Relaxed structures from a DFT study of Co on Al's site in LaAlO3 (R-3c)

They can include metastable forms and reference structures, such as a clean host or a free molecule. Learned potentials proposed many of the starting structures, and made any amorphous part.

A periodic cell (Al39CoLa40O120, charge +1, atomic moments summing to 1 μB), relaxed in r2SCAN:
200
Lattice="-2.6844 -4.6495 13.1107 8.0532 7.7492 8.7405 -13.4219 1.5498 4.3702" pbc="T T T"
Co 0 0 0
La -5.375 0.001 3.282
O -2.84 -0.006 3.269
La -0.002 0.002 3.291
O -1.26 2.182 3.264
O 1.415 2.461 3.268
Al -8.055 1.549 4.369
Al -2.684 1.548 4.369
La -2.687 -1.55 5.473
O -6.794 0.637 5.463
O -1.42 0.636 5.458
O -9.487 0.913 5.46
O -4.104 0.906 5.461
O 1.262 0.915 5.459
O -7.898 3.1 5.459
La -5.367 3.095 5.463
O -2.519 3.1 5.456
La 0 3.104 5.472
O 2.84 3.103 5.455
Al -10.711 -0.008 6.573
Al -5.37 -0.005 6.555
Al 0.001 0 6.554
Al -2.685 4.649 6.555
Al 2.682 4.649 6.555
O -6.631 -0.917 7.646
O -1.261 -0.917 7.649
O -10.907 1.548 7.634
O -5.527 1.545 7.646
La -2.687 1.547 7.644
O -0.161 1.549 7.647
O -9.319 3.735 7.643
O -3.945 3.73 7.642
O 1.421 3.736 7.646
O -6.632 4.006 7.646
O -1.263 4.013 7.649
O 4.105 4.007 7.646
La 5.346 6.19 7.645
O -9.311 -0.636 7.651
O -3.95 -0.644 7.654
La -8.044 1.551 7.652
Al -8.053 -1.55 8.74
Al -2.683 -1.553 8.745
Al -10.74 3.099 8.737
Al -5.365 3.095 8.736
Al 0 3.1 8.739
O -1.42 -2.467 9.845
O -4.103 -2.197 9.849
O -13.264 0.002 9.827
La -10.736 0.001 9.838
O -7.89 0 9.832
La -5.369 0.002 9.829
O -2.523 -0.004 9.835
La 0.002 0.011 9.827
O -9.475 2.186 9.826
O -4.104 2.182 9.83
O 1.265 2.19 9.831
O -6.788 2.461 9.832
O -1.419 2.459 9.835
La -8.058 4.644 9.831
O -5.203 4.642 9.825
La -2.677 4.643 9.826
O 0.156 4.65 9.833
La 2.675 4.643 9.833
O -1.421 6.841 9.834
O 3.959 6.837 9.833
O 1.268 7.111 9.837
O 6.637 7.152 9.825
Al -8.052 1.548 10.922
Al 2.684 1.549 10.925
Al -2.685 1.55 10.925
Al -5.364 6.17 10.904
Al 0.001 6.198 10.926
Al 5.345 6.179 10.945
O -3.916 -3.724 12.041
O -5.52 -1.564 12.022
O -0.168 -1.564 12.026
O -10.896 -1.547 12.019
La -8.06 -1.547 12.016
La -2.68 -1.525 12.016
O -9.314 0.637 12.013
O -3.949 0.637 12.018
O 1.417 0.629 12.013
O -11.998 0.915 12.014
O -6.631 0.904 12.017
O -1.266 0.908 12.021
La -10.734 3.099 12.017
O -8.209 3.099 12.017
La -5.37 3.087 12.017
O -2.847 3.102 12.017
La -0.001 3.099 12.021
O 2.518 3.094 12.023
O -6.628 5.291 12.013
O -1.269 5.29 12.016
O 4.099 5.275 12.02
O -3.958 5.569 12.021
O 1.417 5.559 12.021
La -2.669 7.734 12.012
O -0.159 7.749 12.019
O -5.559 7.766 12.029
Al -10.734 0.005 13.108
Al -5.367 -0.002 13.112
Al 0 0 13.112
Al -8.053 4.649 13.109
Al 2.681 4.644 13.113
Al -2.687 4.651 13.11
O -7.894 -3.1 14.203
La -5.385 -3.085 14.21
O -2.494 -3.117 14.192
O -9.471 -0.91 14.2
O -4.095 -0.92 14.201
O -12.153 -0.626 14.201
O -6.784 -0.641 14.205
O -1.426 -0.642 14.208
O -5.206 1.547 14.206
O -10.572 1.555 14.198
La -8.053 1.55 14.2
La -2.683 1.562 14.205
O 0.155 1.55 14.205
La 2.68 1.551 14.204
O -6.788 3.741 14.201
O -1.423 3.745 14.204
O 3.945 3.735 14.207
O -9.471 4.02 14.209
O -4.105 4.012 14.203
O 1.261 4.012 14.208
O -7.887 6.213 14.196
La -5.375 6.175 14.206
O -2.533 6.213 14.199
La 0.006 6.195 14.205
O 2.843 6.197 14.202
O -4.137 8.373 14.18
Al -13.399 -1.53 15.276
Al -8.054 -1.549 15.296
Al -2.689 -1.52 15.317
Al -5.369 3.099 15.297
Al -0.002 3.101 15.299
O -14.69 -2.503 16.396
O -9.322 -2.462 16.385
O -12.013 -2.188 16.388
O -6.632 -2.191 16.388
La -10.73 0.006 16.386
O -8.21 -0.001 16.388
La -5.378 0.006 16.398
O -2.851 0.008 16.396
La 0.006 0.005 16.392
O -6.634 2.19 16.387
O -1.265 2.188 16.389
O -9.319 2.459 16.39
O -3.949 2.467 16.391
O 1.422 2.463 16.395
La -8.057 4.638 16.394
La -2.685 4.648 16.392
O -0.164 4.649 16.39
La 2.683 4.648 16.382
O 5.21 4.647 16.394
O -5.53 4.653 16.386
O -3.951 6.846 16.372
O -6.634 7.117 16.376
Al -8.054 1.549 17.482
Al 2.687 1.55 17.484
Al -2.688 1.554 17.485
Al -5.371 6.202 17.476
La -13.4 -1.541 18.578
O -12.158 0.641 18.575
O -6.79 0.636 18.572
O -1.421 0.643 18.575
O -9.475 0.912 18.575
O -4.108 0.92 18.58
O 1.266 0.915 18.578
O -7.893 3.1 18.575
La -5.367 3.102 18.576
O -2.526 3.104 18.576
La -0.009 3.097 18.57
O 2.854 3.101 18.587
O -4.104 5.293 18.567
O 1.257 5.285 18.57
O -6.793 5.567 18.572
O -1.423 5.566 18.575
Al 2.657 4.657 19.648
Al -10.736 0 19.667
Al -8.054 4.649 19.667
Al -2.684 4.654 19.666
La -8.054 1.546 20.749
La -5.366 6.199 20.749
O -10.893 1.546 20.766
O -5.534 1.549 20.765
O -0.155 1.55 20.762
La -2.686 1.554 20.759
O -9.316 3.735 20.762
O -3.95 3.743 20.76
O 1.434 3.736 20.761
O -6.633 4.013 20.763
O -1.26 4.012 20.758
Al -5.37 3.101 21.853
Al 0.002 3.1 21.852
La -8.052 4.648 22.931
La -2.678 4.648 22.94
O -9.468 2.188 22.953
O -6.793 2.467 22.957
O -5.214 4.655 22.952

A periodic cell (Al15CoLa16O48, charge +1, net moment 1 μB), relaxed in HSE06:
80
Lattice="-5.3688 3.0997 8.7405 -5.3688 -3.0997 -8.7405 0 -6.1993 8.7405" pbc="T T T"
La -5.374 -3.1 -5.455
Al -2.687 -1.554 -4.371
O -5.193 -4.646 -3.29
O -6.793 -2.468 -3.283
O -4.105 -2.17 -3.266
Al -5.371 -3.103 -2.188
La -5.366 -6.177 -1.097
O -6.639 -4.032 -1.107
O -3.95 -3.742 -1.091
La -8.04 -1.572 -1.099
O -5.544 -1.561 -1.082
La -2.708 -1.561 -1.098
Al -2.687 -4.654 -0.001
Al -5.371 -0.004 -0.001
Co -0.002 -0.004 -0.001
O -5.159 -7.775 1.067
O -6.785 -5.579 1.084
O -4.113 -5.27 1.111
O -7.88 -3.086 1.084
La -5.372 -3.102 1.095
O -2.496 -3.081 1.072
O -9.525 -0.935 1.063
O -4.102 -0.923 1.093
O -6.806 -0.621 1.099
O -1.411 -0.568 1.088
Al -5.377 -6.174 2.206
Al -8.027 -1.562 2.205
Al -2.708 -1.575 2.202
O -6.631 -7.137 3.256
O -3.955 -6.832 3.276
La -8.062 -4.653 3.279
O -5.569 -4.656 3.293
La -2.684 -4.661 3.279
O -9.315 -2.482 3.257
O -3.945 -2.507 3.265
O -6.62 -2.175 3.283
O -1.261 -2.181 3.268
O -8.245 -0.013 3.275
La -5.366 0.001 3.278
O -2.861 -0.018 3.28
Al -5.371 -3.104 4.37
Al -0.002 -3.104 4.37
Al -2.686 1.546 4.37
O -5.172 -1.552 5.447
O -7.881 -6.189 5.459
La -5.377 -6.209 5.462
O -2.497 -6.194 5.464
O -9.481 -4.027 5.472
O -4.122 -4.033 5.457
O -6.796 -3.701 5.475
O -1.427 -3.726 5.482
La -2.679 -1.553 5.46
La -8.058 -1.546 5.46
O -6.787 0.625 5.462
O -4.111 0.93 5.482
Al -8.034 -4.633 6.537
Al -2.715 -4.646 6.534
Al -5.365 -0.033 6.534
O -3.936 -5.587 7.64
O -6.64 -5.284 7.646
La -5.37 -3.105 7.644
O -6.629 -0.938 7.628
O -9.331 -5.639 7.651
O -1.217 -5.273 7.676
O -8.246 -3.127 7.668
O -2.862 -3.122 7.656
O -3.957 -0.629 7.656
O -5.583 1.567 7.671
Al -2.687 -1.554 8.74
La -8.034 -4.647 9.837
O -5.197 -4.646 9.821
La -2.7 -4.636 9.838
O -6.792 -2.465 9.83
O -4.103 -2.175 9.846
La -5.376 -0.029 9.836
Al -5.371 -3.105 10.927
O -6.637 -4.037 12.005
O -3.949 -3.739 12.022
O -5.548 -1.561 12.029
La -5.369 -3.108 14.195

A periodic cell (Al15CoLa16O48, charge -1, net moment 3 μB), relaxed in HSE06:
80
Lattice="-5.3688 3.0997 8.7405 -5.3688 -3.0997 -8.7405 0 -6.1993 8.7405" pbc="T T T"
La -5.375 -3.099 -5.523
Al -2.685 -1.55 -4.369
O -5.183 -4.628 -3.303
O -6.787 -2.461 -3.277
O -4.098 -2.153 -3.244
Al -5.365 -3.101 -2.187
La -5.378 -6.228 -1.073
O -6.627 -4.057 -1.119
O -3.941 -3.722 -1.09
O -5.573 -1.57 -1.07
La -8.058 -1.545 -1.08
La -2.664 -1.535 -1.07
Al -2.685 -4.65 0.001
Al -5.37 0 0.001
Co -0.001 0 0.001
O -2.466 -3.073 1.048
O -5.107 -7.631 1.122
O -6.8 -5.582 1.078
O -7.823 -3.109 1.092
La -5.367 -3.097 1.088
O -9.428 -1.021 1.146
O -4.15 -0.937 1.114
O -6.796 -0.588 1.108
O -4.099 -5.189 1.153
O -1.532 -0.575 1.188
Al -5.367 -6.172 2.204
Al -8.033 -1.565 2.204
Al -2.708 -1.559 2.203
O -6.642 -7.177 3.234
O -3.934 -2.543 3.249
O -3.948 -6.789 3.326
La -8.074 -4.666 3.278
O -5.609 -4.665 3.309
La -2.659 -4.659 3.278
O -9.284 -2.525 3.294
O -1.241 -2.177 3.266
O -6.607 -2.15 3.285
O -8.266 -0.004 3.291
La -5.377 0.022 3.278
O -2.921 -0.042 3.353
Al -5.37 -3.1 4.371
Al -0.001 -3.1 4.371
Al -2.685 1.55 4.371
O -7.818 -6.158 5.39
O -1.455 -3.676 5.448
O -5.129 -1.534 5.433
O -6.792 0.589 5.416
La -5.362 -6.222 5.465
O -2.473 -6.196 5.452
O -9.498 -4.022 5.477
O -4.132 -4.05 5.458
O -6.805 -3.657 5.494
La -8.078 -1.541 5.465
La -2.664 -1.534 5.465
O -4.097 0.976 5.508
Al -8.032 -4.641 6.539
Al -2.706 -4.635 6.539
Al -5.373 -0.028 6.538
O -9.208 -5.625 7.554
O -3.943 -5.611 7.635
O -6.589 -5.262 7.629
O -1.311 -5.181 7.595
O -6.641 -1.01 7.59
O -5.632 1.431 7.62
O -8.274 -3.127 7.694
La -5.372 -3.101 7.655
O -2.917 -3.09 7.651
O -3.939 -0.617 7.664
Al -2.685 -1.55 8.741
La -8.076 -4.666 9.813
La -2.68 -4.654 9.822
O -5.167 -4.63 9.812
O -6.799 -2.479 9.832
La -5.363 0.028 9.815
O -4.112 -2.142 9.862
Al -5.374 -3.099 10.929
O -6.641 -4.047 11.985
O -3.952 -3.74 12.019
O -5.556 -1.572 12.045
La -5.363 -3.101 14.263

A periodic cell (Al15CoLa16O48, charge -2, net moment 2 μB), relaxed in HSE06:
80
Lattice="-5.3688 3.0997 8.7405 -5.3688 -3.0997 -8.7405 0 -6.1993 8.7405" pbc="T T T"
La -5.374 -3.096 -5.593
Al -2.685 -1.55 -4.369
O -5.181 -4.652 -3.269
O -6.785 -2.48 -3.294
O -4.098 -2.168 -3.253
Al -5.368 -3.099 -2.185
La -5.383 -6.268 -1.055
O -6.619 -4.056 -1.105
O -3.934 -3.687 -1.072
O -5.598 -1.551 -1.092
La -8.112 -1.51 -1.052
La -2.623 -1.517 -1.052
Al -2.685 -4.65 0.001
Al -5.37 0 0.001
Co -0.001 0 0.001
O -6.806 -5.606 1.06
O -4.102 -5.192 1.145
O -7.799 -3.141 1.133
La -5.368 -3.102 1.068
O -2.459 -3.103 1.081
O -4.165 -0.968 1.106
O -6.795 -0.593 1.1
O -5.102 -7.613 1.183
O -9.389 -1.068 1.155
O -1.574 -0.62 1.195
Al -5.37 -6.153 2.218
Al -8.016 -1.573 2.218
Al -2.723 -1.572 2.217
O -6.645 -7.16 3.249
La -8.095 -4.677 3.271
La -2.643 -4.667 3.273
O -5.632 -4.639 3.282
O -9.27 -2.514 3.321
O -3.929 -2.545 3.265
O -1.238 -2.159 3.284
O -6.595 -2.114 3.305
O -8.274 0.021 3.263
La -5.378 0.048 3.269
O -2.933 -0.029 3.337
O -3.949 -6.752 3.358
Al -5.37 -3.1 4.371
Al -0.001 -3.1 4.371
Al -2.685 1.549 4.371
O -7.806 -6.171 5.405
O -4.145 -4.086 5.437
O -1.469 -3.686 5.421
O -6.79 0.552 5.384
La -5.361 -6.249 5.473
O -2.464 -6.221 5.479
O -9.501 -4.041 5.459
O -6.811 -3.655 5.477
O -5.108 -1.561 5.461
La -8.097 -1.533 5.469
La -2.644 -1.523 5.471
O -4.094 0.96 5.494
Al -8.016 -4.628 6.526
Al -2.724 -4.627 6.525
Al -5.37 -0.046 6.525
O -9.166 -5.58 7.547
O -3.944 -5.607 7.643
O -6.574 -5.232 7.636
O -1.35 -5.132 7.587
O -2.94 -3.058 7.609
O -6.637 -1.009 7.597
O -5.637 1.413 7.56
O -8.28 -3.097 7.662
La -5.37 -3.098 7.674
O -3.934 -0.594 7.682
Al -2.685 -1.55 8.741
La -8.116 -4.684 9.795
La -2.627 -4.69 9.794
O -5.141 -4.649 9.835
O -6.805 -2.513 9.814
O -4.121 -2.143 9.847
La -5.356 0.069 9.798
Al -5.371 -3.101 10.927
O -6.641 -4.031 11.996
O -3.954 -3.72 12.036
O -5.558 -1.548 12.011
La -5.364 -3.105 14.335

A periodic cell (Al15CoLa16O48, charge +4), relaxed in HSE06 with forces of up to 0.10 eV/Å left:
80
Lattice="-5.3688 3.0997 8.7405 -5.3688 -3.0997 -8.7405 0 -6.1993 8.7405" pbc="T T T"
La -5.334 -3.118 -5.365
O -5.23 -4.655 -3.271
O -6.757 -2.428 -3.279
O -4.069 -2.217 -3.262
Al -5.347 -3.117 -2.189
La -5.402 -6.111 -1.113
O -6.657 -3.959 -1.099
O -3.947 -3.791 -1.106
La -7.892 -1.678 -1.12
O -5.433 -1.566 -1.085
La -2.824 -1.552 -1.119
Al -2.682 -4.637 0.006
Co -5.515 -9.208 0.238
O -5.108 -7.749 1.034
O -6.764 -5.538 1.07
O -4.086 -5.274 1.132
O -7.963 -3.079 1.083
La -5.38 -3.099 1.118
O -2.523 -3.039 1.056
O -4.11 -0.869 1.11
O -6.827 -0.659 1.075
O -1.441 -0.599 1.104
O -9.634 -0.876 1.263
Al -5.365 -6.123 2.22
Al -8.038 -1.556 2.221
Al -2.736 -1.602 2.225
O -6.619 -7.143 3.193
La -8.044 -4.637 3.249
O -6.609 -2.214 3.241
La -5.367 -0.025 3.243
O -3.963 -6.861 3.286
O -5.539 -4.659 3.305
La -2.691 -4.642 3.29
O -9.281 -2.473 3.346
O -3.956 -2.483 3.26
O -1.265 -2.219 3.279
O -8.135 -0.015 3.337
O -2.795 -0.023 3.253
Al -8.042 -7.748 4.358
Al -10.722 -3.112 4.398
Al -5.355 -3.104 4.351
Al -8.037 1.553 4.393
O -7.896 -6.171 5.427
La -5.346 -6.196 5.439
O -4.082 -4.005 5.429
O -5.197 -1.571 5.412
La -2.655 -1.59 5.443
La -8.045 -1.511 5.449
O -2.538 -6.203 5.509
O -1.387 -3.787 5.495
O -6.744 -3.684 5.464
O -6.723 0.72 5.538
O -4.082 0.888 5.46
O -9.477 -4.059 5.553
Al -7.932 -4.574 6.437
Al -5.326 -0.122 6.444
Al -2.72 -4.629 6.553
O -9.735 -6.194 7.578
O -4.036 -5.505 7.627
La -5.355 -3.091 7.641
O -2.868 -3.055 7.61
O -6.605 -0.819 7.645
O -5.232 1.969 7.629
O -6.785 -5.371 7.652
O -8.246 -3.204 7.701
O -3.994 -0.607 7.651
O -1.344 -5.196 7.858
Al -5.405 -6.196 8.737
Al -2.7 -1.538 8.73
O -5.298 -4.634 9.81
La -2.788 -4.575 9.83
O -6.764 -2.402 9.825
O -4.08 -2.229 9.828
La -7.938 -4.611 9.908
La -5.353 -0.075 9.91
Al -5.37 -3.089 10.903
O -6.655 -3.977 12.004
O -3.968 -3.773 12.001
O -5.484 -1.547 12.011
La -5.407 -3.092 14.017

A periodic cell (Al15CoLa16O48, charge +4, net moment 2 μB), relaxed in HSE06 with forces of up to 0.18 eV/Å left:
80
Lattice="-5.3688 3.0997 8.7405 -5.3688 -3.0997 -8.7405 0 -6.1993 8.7405" pbc="T T T"
La -5.348 -3.096 -5.35
Al -2.676 -1.548 -4.35
O -5.231 -4.647 -3.28
O -6.75 -2.42 -3.264
O -4.065 -2.22 -3.254
Al -5.344 -3.119 -2.184
La -5.383 -6.099 -1.099
O -6.656 -3.964 -1.094
O -3.948 -3.801 -1.104
La -7.882 -1.689 -1.118
O -5.421 -1.57 -1.073
La -2.828 -1.57 -1.119
Al -2.682 -4.634 0.013
Co -0.148 0.075 0.217
O -5.078 -7.711 0.984
O -6.772 -5.535 1.084
O -4.089 -5.27 1.146
O -7.966 -3.07 1.081
La -5.37 -3.106 1.122
O -2.527 -3.035 1.06
O -4.098 -0.86 1.117
O -6.821 -0.661 1.081
O -1.436 -0.574 1.105
O -9.625 -0.825 1.205
Al -5.378 -6.146 2.225
Al -8.014 -1.561 2.233
Al -2.743 -1.591 2.24
O -6.641 -7.144 3.21
O -3.978 -6.868 3.298
O -5.546 -4.668 3.311
La -2.702 -4.651 3.278
La -8.047 -4.645 3.256
O -9.296 -2.458 3.315
O -3.961 -2.497 3.26
O -6.609 -2.217 3.252
O -1.263 -2.204 3.268
O -8.15 -0.019 3.327
La -5.352 -0.012 3.26
O -2.821 -0.032 3.292
Al -10.725 -3.104 4.394
Al -5.359 -3.107 4.356
Al -2.682 1.547 4.366
O -7.899 -6.159 5.425
La -5.36 -6.204 5.44
O -4.094 -4.005 5.435
O -5.195 -1.569 5.411
La -2.66 -1.575 5.443
O -2.535 -6.2 5.509
O -9.475 -4.047 5.546
O -1.391 -3.782 5.495
O -6.744 -3.679 5.469
La -8.048 -1.513 5.456
O -6.725 0.712 5.519
O -4.084 0.892 5.474
Al -7.932 -4.574 6.437
Al -5.322 -0.116 6.444
Al -2.735 -4.622 6.534
O -9.734 -6.247 7.529
O -4.003 -5.514 7.637
O -6.77 -5.374 7.647
La -5.358 -3.085 7.644
O -2.853 -3.078 7.625
O -6.608 -0.807 7.646
O -3.989 -0.625 7.649
O -5.231 1.931 7.603
O -8.239 -3.205 7.706
O -1.284 -5.213 7.845
Al -5.396 -6.194 8.741
Al -2.699 -1.545 8.735
O -5.294 -4.63 9.804
O -6.761 -2.393 9.822
O -4.082 -2.226 9.832
La -7.945 -4.608 9.902
La -2.793 -4.57 9.859
La -5.363 -0.094 9.907
Al -5.376 -3.088 10.901
O -6.668 -3.975 11.995
O -3.982 -3.774 12.001
O -5.491 -1.541 12.009
La -5.411 -3.089 14.003

A periodic cell (Al15CoLa16O48, charge +4, net moment 4 μB), relaxed in HSE06:
80
Lattice="-5.3688 3.0997 8.7405 -5.3688 -3.0997 -8.7405 0 -6.1993 8.7405" pbc="T T T"
La -5.369 -3.058 -5.444
Al -2.685 -1.55 -4.369
O -5.236 -4.666 -3.272
O -6.776 -2.446 -3.281
O -4.091 -2.208 -3.283
Al -5.351 -3.065 -2.184
La -5.327 -6.163 -1.063
O -6.642 -3.957 -1.065
O -3.953 -3.762 -1.101
La -8.016 -1.551 -1.119
La -2.731 -1.567 -1.108
O -5.489 -1.54 -1.096
Al -2.685 -4.65 0.001
Al -5.37 0 0.001
Co -0.001 0 0.001
O -5.181 -7.813 1.086
O -6.788 -5.571 1.074
O -4.112 -5.306 1.09
O -7.952 -3.11 1.145
La -5.334 -3.084 1.115
O -2.537 -3.076 1.083
O -9.529 -0.935 1.05
O -4.073 -0.895 1.101
O -6.799 -0.668 1.073
O -1.359 -0.583 1.055
Al -5.385 -6.152 2.213
Al -2.714 -1.582 2.222
Al -7.986 -1.517 2.22
O -6.648 -7.083 3.267
O -3.973 -6.847 3.27
La -8.024 -4.686 3.318
La -2.722 -4.67 3.258
O -5.528 -4.634 3.272
O -3.941 -2.468 3.295
O -9.303 -2.429 3.269
O -6.612 -2.174 3.279
O -1.247 -2.182 3.263
O -8.207 0.003 3.263
La -5.36 0.011 3.278
O -2.808 -0.003 3.259
Al -5.37 -3.1 4.371
Al -0.001 -3.1 4.371
Al -2.685 1.55 4.371
O -6.798 -3.732 5.448
La -2.715 -1.513 5.424
O -7.93 -6.196 5.483
La -5.377 -6.21 5.464
O -2.532 -6.203 5.479
O -9.492 -4.019 5.479
O -4.127 -4.026 5.464
O -1.436 -3.77 5.475
O -5.211 -1.565 5.47
La -8.018 -1.53 5.486
O -6.766 0.647 5.472
O -4.091 0.883 5.476
Al -2.753 -4.683 6.523
Al -8.025 -4.618 6.52
Al -5.355 -0.048 6.53
O -6.666 -5.304 7.641
La -5.405 -3.115 7.628
O -2.787 -3.09 7.598
O -9.381 -5.617 7.687
O -3.94 -5.532 7.669
O -1.21 -5.265 7.693
O -8.202 -3.124 7.66
O -6.627 -0.894 7.652
O -3.951 -0.629 7.668
O -5.559 1.613 7.656
Al -2.685 -1.55 8.742
O -5.251 -4.66 9.838
O -6.786 -2.438 9.843
O -4.097 -2.243 9.806
La -5.412 -0.037 9.804
La -8.009 -4.633 9.851
La -2.724 -4.649 9.862
Al -5.388 -3.135 10.927
O -6.649 -3.992 12.024
O -3.963 -3.753 12.023
O -5.503 -1.533 12.014
La -5.37 -3.142 14.186

A periodic cell (Al15CoLa16O48, charge -1, net moment 1 μB), relaxed in HSE06:
80
Lattice="-5.3688 3.0997 8.7405 -5.3688 -3.0997 -8.7405 0 -6.1993 8.7405" pbc="T T T"
La -5.379 -3.096 -5.523
Al -2.687 -1.554 -4.371
O -5.181 -4.64 -3.295
O -6.795 -2.48 -3.284
O -4.106 -2.157 -3.251
Al -5.37 -3.104 -2.187
La -5.379 -6.235 -1.063
O -6.625 -4.063 -1.115
O -3.94 -3.713 -1.088
O -5.589 -1.564 -1.081
La -8.084 -1.544 -1.079
La -2.658 -1.544 -1.08
Al -2.687 -4.654 -0.001
Al -5.371 -0.004 -0.001
Co -0.002 -0.004 -0.001
O -5.108 -7.616 1.149
O -6.807 -5.576 1.086
O -7.839 -3.103 1.088
La -5.374 -3.096 1.079
O -2.455 -3.083 1.054
O -9.446 -0.999 1.111
O -4.132 -0.946 1.09
O -6.794 -0.596 1.111
O -4.1 -5.184 1.151
O -1.491 -0.594 1.163
Al -5.366 -6.159 2.214
Al -8.045 -1.558 2.194
Al -2.698 -1.563 2.191
O -3.94 -2.53 3.242
O -6.638 -7.156 3.259
O -3.942 -6.769 3.341
La -8.078 -4.662 3.275
La -2.662 -4.654 3.277
O -5.613 -4.65 3.303
O -9.3 -2.511 3.277
O -1.253 -2.178 3.279
O -6.623 -2.146 3.293
O -8.283 0.006 3.268
La -5.372 0.015 3.271
O -2.904 -0.029 3.314
Al -5.371 -3.103 4.37
Al -0.002 -3.104 4.37
Al -2.686 1.546 4.37
O -7.838 -6.179 5.425
O -4.119 -4.06 5.446
O -5.129 -1.556 5.436
O -6.799 0.561 5.397
La -5.369 -6.222 5.468
O -2.458 -6.214 5.471
O -9.489 -4.03 5.461
O -6.801 -3.677 5.497
O -1.441 -3.697 5.462
La -8.081 -1.554 5.463
La -2.662 -1.546 5.465
O -4.104 0.948 5.48
Al -8.043 -4.644 6.548
Al -2.697 -4.65 6.545
Al -5.376 -0.048 6.526
O -9.25 -5.613 7.577
O -3.948 -5.61 7.628
O -6.611 -5.261 7.65
O -1.295 -5.208 7.628
O -6.641 -1.025 7.588
O -5.634 1.41 7.591
O -8.287 -3.125 7.686
La -5.367 -3.112 7.658
O -2.904 -3.104 7.651
O -3.935 -0.632 7.653
Al -2.686 -1.554 8.74
La -8.085 -4.663 9.82
La -2.657 -4.665 9.818
O -5.154 -4.643 9.82
O -6.801 -2.494 9.826
La -5.363 0.029 9.802
O -4.117 -2.145 9.853
Al -5.372 -3.103 10.926
O -6.636 -4.051 11.99
O -3.947 -3.728 12.023
O -5.561 -1.568 12.034
La -5.363 -3.111 14.263

A periodic cell (Al15CoLa16O48, charge +4), relaxed in DD-RSH-CAM with forces of up to 0.11 eV/Å left:
80
Lattice="-5.3688 3.0997 8.7405 -5.3688 -3.0997 -8.7405 0 -6.1993 8.7405" pbc="T T T"
La -5.367 -3.088 -5.458
Al -2.688 -1.549 -4.354
O -5.253 -4.65 -3.274
O -6.736 -2.384 -3.248
O -4.045 -2.233 -3.241
Al -5.334 -3.113 -2.188
La -5.449 -6.148 -1.05
O -6.645 -3.96 -1.088
O -3.946 -3.819 -1.101
La -7.912 -1.704 -1.067
O -5.407 -1.568 -1.063
La -2.767 -1.496 -1.106
Al -2.678 -4.611 0.021
Co -0.12 0.027 0.162
O -5.161 -7.679 1.036
O -6.77 -5.504 1.094
O -4.062 -5.279 1.13
O -7.969 -3.089 1.083
O -2.574 -3.047 1.077
O -4.105 -0.821 1.113
O -6.798 -0.667 1.083
La -5.362 -3.111 1.156
O -9.545 -0.871 1.215
O -1.467 -0.589 1.213
Al -5.368 -6.191 2.189
Al -8.055 -1.548 2.202
Al -2.702 -1.533 2.217
O -6.668 -7.111 3.233
La -8.008 -4.647 3.215
O -6.629 -2.226 3.244
O -3.99 -6.89 3.304
O -5.492 -4.666 3.298
La -2.736 -4.624 3.297
O -9.293 -2.476 3.347
O -3.972 -2.44 3.254
O -1.277 -2.255 3.295
O -8.142 -0.012 3.326
La -5.367 -0.017 3.27
O -2.828 -0.031 3.351
Al -10.724 -3.106 4.402
Al -5.351 -3.087 4.355
Al -2.689 1.544 4.374
La -5.311 -6.198 5.404
O -7.913 -6.126 5.413
O -4.049 -3.946 5.437
La -2.676 -1.577 5.446
La -8.026 -1.491 5.411
O -5.23 -1.535 5.417
O -2.587 -6.198 5.48
O -1.367 -3.797 5.491
O -6.712 -3.693 5.461
O -6.714 0.736 5.488
O -4.065 0.899 5.487
O -9.452 -4.03 5.595
Al -7.904 -4.562 6.415
Al -5.314 -0.062 6.46
Al -2.697 -4.638 6.563
O -9.746 -6.364 7.447
O -4.069 -5.485 7.607
O -6.823 -5.399 7.635
La -5.301 -3.062 7.624
O -2.804 -3.078 7.642
O -3.982 -0.672 7.635
O -5.27 1.811 7.618
O -8.171 -3.196 7.685
O -6.609 -0.753 7.659
O -1.374 -5.313 7.758
Al -5.402 -6.187 8.746
Al -2.694 -1.55 8.741
O -5.315 -4.614 9.787
La -2.707 -4.636 9.837
O -6.761 -2.368 9.819
O -4.087 -2.215 9.831
La -5.336 -0.021 9.901
La -8.03 -4.627 9.952
Al -5.374 -3.088 10.895
O -6.69 -3.959 11.978
O -3.995 -3.789 12.001
O -5.462 -1.55 12.022
La -5.469 -3.108 14.039
